First-principles data

According to WC, MoNbTa2P4 [#156] (+4.5% (0001) biaxial strain) has an atomic volume of 16.1 Å³ per atom.
In the lab, Ga3Sc (Pm-3m) shows a volume of 17.17 Å³/atom (diffraction). According to PBEsol, L12 Ga3Sc [#221] has an atomic volume of 16.6 Å³ per atom.
At the r²SCAN level, RuNiSi4 [R-3m] (at 6 GPa) shows an atomic volume of 13.4 Å³ per atom.
According to PBEsol, ordered GeS0.5Te0.5 [#8] has an atomic volume of 22.8 Å³ per atom.